Computed values

Formula	Space group	System	Functional	Remark	Result	observed
YSc2InN	P4/mmm	-1.5% biaxial strain in the (100) plane	OFR2	-	cell volume per atom 18.5 Å3/atom	-
Ge2H4O2SSe	Pc	at 1 GPa	HSE06+D3	-	theoretical VBM–CBM gap 3.28 eV	-
Nb9AsO25	P4/n	-1.5% uniaxial strain along [110]	HSE06	doubtful	CBM effective mass 1.01 m_e	-
Ru	Fm-3m	-1% biaxial strain in the (111) plane	GFN1-xTB (tight binding)	-	cell volume per atom 13.8 Å3/atom	unstrained Ru (P63/mmc): volume 13.55 Å³/atom (diffraction)
monoclinic Ni$_{2}$Mo$_{5}$	C2/m	-	PBEsol	-	lowest zone-center optical phonon frequency (negative if imaginary) -70.36 cm-1	-
cubic manganese aluminum	Pm$\bar{3}$m	moments aligned in the same direction	HSE06	-	maximum spin magnetic moment on a single atom 3.427 Bohr magnetons	MnAl (τ, P4/mmm): ordered moment 1.94 μB (for Mn)
tetragonal Cu$_{4}$Pt$_{5}$Rh	P4/mmm	-	HISS	-	theoretical VBM–CBM gap 0.00 eV	-
tetragonal CuMnHf$_{4}$	P4/mmm	-	PET-OMat-S (machine-learned potential)	-	G$_{H}$ 42.78 GPa; Hill Young's modulus E$_{H}$ 114.8 GPa; C11 206.7 GPa; C12 77.90 GPa; C13 87.65 GPa; C33 169.2 GPa	-
monoclinic YLaSi$_{2}$O$_{7}$	C2/m	C2 ordered phase, 67% dissimilar pairs	SevenNet-l3i5 (machine-learned potential)	-	cell volume per atom 14.1 Å3/atom	-
monoclinic Pt$_{3}$Fe$_{5}$Mn$_{2}$	P2/m	constrained to the Mn$_{2}$Fe$_{5}$Ni$_{3}$ lattice	optPBE-vdW	doubtful	magnetization M 0.66 Bohr magnetons per atom	-
hexagonal PdLaAs	P$\bar{6}$m2	-	SOGGA	-	cell volume per atom 21.5 Å3/atom	-
orthorhombic Cu$_{2}$Fe$_{3}$Ir$_{3}$	Cmmm	-3.6% biaxial strain in (001), no Poisson relaxation	PET-OMat-S (machine-learned potential)	-	energy relative to the unstrained structure 37.91 meV/atom; mean in-plane stress σ$_{∥}$ (positive = tensile) -10.71 GPa	-
tetragonal Ba$_{4}$SbTe$_{2}$Cl	I4/mmm	-	vdW-DF-cx	-	C33 70.89 GPa; C44 10.78 GPa; ν (Hill average) 0.262; polycrystalline longitudinal elastic wave velocity v$_{l}$ 3.393 km/s; isotropic aggregate V$_{S}$ 1.928 km/s; Debye temperature (elastic) 185.3 K	-
monoclinic K$_{2}$CaI$_{4}$	C2/m	constrained to the CaTl$_{2}$I$_{4}$ lattice	EV93	-	theoretical VBM–CBM gap 3.94 eV	-
triclinic C$_{4}$N$_{5}$S$_{3}$	P$\bar{1}$	at 1.5 GPa	r²SCAN+D3(BJ)	-	a-axis length 4.041 Å; unit-cell edge length b 8.225 Å; lattice constant c 9.684 Å; density ρ 2.357 g cm⁻³; mean nearest-neighbor separation 1.426 Å; d$_{min}$(S–first shell) 1.617 Å	C4N5S3 (P-1): a = 4.446, b = 8.407, c = 9.671 Å (single crystal, 293 K, single-crystal X-ray diffraction, on the paper's own axes)
In5GaP3Sb3	Pmm2	-	r2SCAN	-	cell volume per atom 29.2 Å3/atom	-